First-principles data

When beta-gallium monosulfide (space group P6_3/mmc) (ε_[0001] = -0.75%, uniaxial) is calculated with r2SCAN+D3(BJ), the volume per atom is 21.3 Å^3/atom. Experiment gives unstrained GaS (P63/mmc) a volume of 21.57 Å³/atom (diffraction).
We ran r2SCAN meta-GGA on MgSi (space group P2_1/m) and found that its formation energy is -0.02 eV/atom.
We ran r2SCAN meta-GGA on antifluorite dilithium telluride (space group Fm-3m) (-1.5% (001) biaxial strain, out-of-plane dimension fixed) and found that its mean NN distance is 2.792 angstrom, its minimum first-shell distance around Li is 2.792 angstrom and its largest Li–ligand distance in the first coordination shell is 2.792 angstrom.
When Sr2CdAs2 (space group Cmc2_1) is calculated with PET-MAD-S 1.6 (machine-learned potential), the volume per atom is 28.9 Å^3/atom. In the lab, it shows a volume of 28.52 Å³/atom (150 K, diffraction).
We ran r2SCAN meta-GGA on VP (space group P-6m2) and found that its calculated electronic band gap is 0.00 eV.
We ran DFT-LDA on Ca2BiBr (space group R-3m) (ε_[0001] = +2%, uniaxial) and found that its volume per atom is 30.8 Å^3/atom.
We ran SCAN+rVV10 on Pd2In (space group P-1) and found that its average DOS within approximately ±0.4 eV of the Fermi level is 0.315 states/eV per atom.
We ran HSE06 hybrid DFT on Fr2Au6SeS3 (space group Cm) and found that its calculated electronic band gap is 2.54 eV.
When stannite Ag2ZnSiSe4 is calculated with r2SCAN meta-GGA, the volume per atom is 24.1 Å^3/atom.
We ran HSE06 hybrid DFT on LaYNb2O8 (space group I-4) and found that its volume per atom is 13.2 Å^3/atom.
We ran DFT (PBEsol) on FeMn (space group Pm-3m) and found that its average DOS within approximately ±0.2 eV of the Fermi level is 1.145 states/eV per atom, its ⟨v_F⟩ is 3.070 10⁵ m/s, its near-E_F spin polarization is 50.21 % and its largest atomic spin magnetic moment is 1.616 μ_B.
When Sc2InAlN4 (space group P2/m) (uniaxial [100] strain of +3.6%, laterally clamped) is calculated with HSE06 hybrid DFT, the calculated direct band gap is 2.706 eV.